Calculated properties

| crystal | symmetry | case | method | remark | result | experiment |
|---|---|---|---|---|---|---|
| Ga<sub>3</sub>InZn<sub>4</sub>Ca<sub>2</sub> | C222 | Sn incorporated on the Zn sublattice (site 1 of 3), 1 in 12 | PBEsol | - | D(E) averaged from about 0.4 eV below to about 0.4 eV above E<sub>F</sub> 0.301 states/eV per atom | - |
| Ag9Cu | Pmmm | neutral B interstitial, 40-atom cell, Cu-rich | LDA | doubtful: it includes the strain energy of another functional's geometry | E<sub>f</sub> 1.26 eV | - |
| L10 CuAu | P4/mmm | - | optB86b-vdW | - | D(E) averaged from about 0.4 eV below to about 0.4 eV above E<sub>F</sub> 0.275 states/eV per atom | - |
| Sr2Cu | Pnma | (010) surface, 8.6 Å film | HSE06 | - | D(E) averaged from about 0.2 eV below to about 0.2 eV above E<sub>F</sub> 0.733 states/eV per atom | - |
| MoV<sub>2</sub>Se<sub>6</sub> | C2/m | 2D form, 2 layers | r2SCAN | doubtful | D(E) averaged from about 0.2 eV below to about 0.2 eV above E<sub>F</sub> 0.294 states/eV per atom | - |
| ordered SrSe<sub>0.75</sub>Te<sub>0.25</sub> | I4/mmm | - | PET-OMAD-S (machine-learned potential) | - | single-crystal elastic constant C44 18.06 GPa; maximum zone-centre vibrational frequency of the computational cell 168.2 cm⁻¹; VRH Poisson's ratio 0.259; polycrystalline P-wave velocity 4.084 km s⁻¹; transverse acoustic velocity v<sub>T</sub> in polycrystalline form 2.329 km s⁻¹; elastic Debye temperature θ<sub>D</sub> 244.3 K | - |
| Al<sub>5</sub>Ir<sub>4</sub>Ta | P4/mmm | - | HSE06 | - | D(E) averaged from about 0.4 eV below to about 0.4 eV above E<sub>F</sub> 0.175 states/eV per atom | - |
| Cu<sub>2</sub>Sc<sub>3</sub>CsTe<sub>6</sub> | C2/m | neutral antisite Cu on the Sc sublattice (6-fold site), 36-atom cell | HISS | - | calculated largest E<sub>g</sub> near the Fermi energy 1.192 eV | - |
| TiTe<sub>5</sub> | Cmcm | 2D form, 2 layers | r2SCAN+D3(BJ) | - | cleavage energy E<sub>cl</sub> 0.33 J/m2 | - |
| InRu<sub>3</sub>V<sub>2</sub> | P4/mmm | - | PBEsol | - | D(E) averaged from about 0.4 eV below to about 0.4 eV above E<sub>F</sub> 0.971 states/eV per atom | - |
| SnNi<sub>2</sub>Ti<sub>2</sub> | P4<sub>2</sub>/mnm | - | PBEsol | - | frequency of the lowest Γ-point optical mode (negative values denote imaginary frequencies) 98.95 cm⁻¹ | - |
| cubic hafnium(IV) nitride | - | Lu incorporated on the Hf sublattice, 1 in 24 | PBEsol | - | energy of substitution 1.23 eV | - |
| Pd<sub>3</sub>RuSc<sub>4</sub> | P4/mmm | (110) surface, 9.1 Å film | PBEsol | doubtful | D(E) averaged from about 0.2 eV below to about 0.2 eV above E<sub>F</sub> 0.565 states/eV per atom | - |
| Cs2AuSb | Cmcm | - | DD-r2SCANH | - | calculated largest E<sub>g</sub> near the Fermi energy 1.983 eV; calculated occupied-unoccupied gap 1.983 eV | - |
| ζ-niobium pentoxide | - | La incorporated on the Nb sublattice, 1 in 8 | PBEsol | - | net spin magnetization integrated over the cell 2 μ_B; maximum spin magnetic moment on a single atom 0.945 μ_B | - |
| CrTi<sub>2</sub>CN<sub>2</sub> | Immm | (001) surface, 13.3 Å film | r2SCAN | - | surface energy 2.87 J/m2 | - |
| ReWS<sub>3</sub>Se | Cm | 2D form, 1 layer | r2SCAN+D3(BJ) | - | cleavage energy E<sub>cl</sub> 0.48 J/m2 | - |
| NiCuMg<sub>2</sub>Ge<sub>2</sub> | Ibam | (010) surface, 18.5 Å film | MACE-MPA-0 (machine-learned potential) | - | surface energy 0.66 J/m2 | - |
| Cd<sub>2</sub>AgCu<sub>3</sub>Ge<sub>2</sub>Se<sub>4</sub>Te<sub>4</sub> | P1 | - | PET-MAD-S 1.6+D3(BJ) (machine-learned potential) | - | formation energy per atom -0.28 eV per atom | - |
| La2Zr2GeO9 | C2/m | neutral Zr-on-La antisite (14-fold site), 28-atom cell, from the pure elements | r2SCAN | - | E<sub>f</sub> 3.40 eV | - |
| pentaniobium trisilicide (Nb<sub>5</sub>Si<sub>3</sub>) | Fmmm | Y incorporated on the Nb sublattice (site 3 of 3), 1 in 20 | SevenNet-l3i5 (machine-learned potential) | - | energy of substitution 0.21 eV | - |
| SnPb<sub>4</sub>Se<sub>5</sub> | R-3m | - | HSE06 | - | calculated largest E<sub>g</sub> near the Fermi energy 0.526 eV; calculated occupied-unoccupied gap 0.526 eV | - |
| Ti<sub>3</sub>Se | I-4 | (110) surface, 14.2 Å film | HSE06 | - | D(E) averaged from about 0.2 eV below to about 0.2 eV above E<sub>F</sub> 0.602 states/eV per atom | - |
| Si | C2/m | (110) surface, 10.8 Å film, hydrogen-capped | HSE06 | - | calculated smallest direct gap 2.764 eV; surface energy referenced to the bulk and molecular H<sub>2</sub> 0.058 J/m2 | bulk Si (crystalline silicon, Fd-3m): smallest direct gap = 3.35 eV (E0' transition) |
| wolframite-type ScTaO4 | P2/c | (110) surface, 3.7 Å film | r2SCAN | - | VBM depth below vacuum 7.19 eV | - |
| Al<sub>3</sub>GaSbPAs<sub>2</sub> | Amm2 | - | HSE06 | - | calculated band gap E<sub>g</sub> 1.31 eV | - |
| SnPb<sub>3</sub>SeTe<sub>3</sub> | Pmm2 | neutral antisite Te on the Se sublattice, 32-atom cell | DD-PBE0 | - | calculated largest E<sub>g</sub> near the Fermi energy 0.424 eV; calculated occupied-unoccupied gap 0.424 eV | - |
| HgCd<sub>4</sub>Se<sub>2</sub>Te<sub>3</sub> | R3m | (010) surface, 9.0 Å film | PET-OMat-S (machine-learned potential) | - | surface energy 0.17 J/m2 | - |
| RuBaO<sub>4</sub>F | C2/m | neutral F vacancy, 28-atom cell | WC | - | net spin magnetization integrated over the cell 5 μ_B; maximum spin magnetic moment on a single atom 0.628 μ_B | - |
| Co<sub>6</sub>TiSi<sub>6</sub> | P-31m | Ga incorporated on the Si sublattice (site 1 of 3), 1 in 18 | PET-OMat-S (machine-learned potential) | - | energy of substitution 0.94 eV | - |
| body-centered cubic gold | - | - | OFR2 | - | cell volume per atom 17.2 Å3/atom | Au (Fm-3m): volume = 16.96 Å³/atom (diffraction) |
| Cs3Rb2CuSb2 | R-3m | - | PBEsol | - | cell volume per atom 40.5 Å3/atom | - |